Calculated properties

GGA-PBE gives CoCu (11-20) [P-6m2, no. 187] (film thickness 6.1 Å) (remark: doubtful: it includes the strain energy of another functional's geometry) a specific surface energy of 2.43 J m⁻².
r²SCAN predicts that Bi substituting for Ge in GeSi2 [P-3m1] (under +1% of biaxial strain in the (0001) plane ({111} on the underlying cubic axes), 1 in 8) (remark: doubtful: it includes the strain energy of another functional's geometry) has an energy of substitution of 1.78 eV.
GGA-PBE gives Si (elemental silicon) a mean atomic volume of 20.4 A^3/atom. When it is measured, the volume is 20.02 Å³/atom (298 K, diffraction).
DFT-LDA predicts that an ultrathin sheet of BN (boron nitride) [Fmm2, no. 42] (N = 2 layers) has an energy of cleavage of 0.15 J m⁻².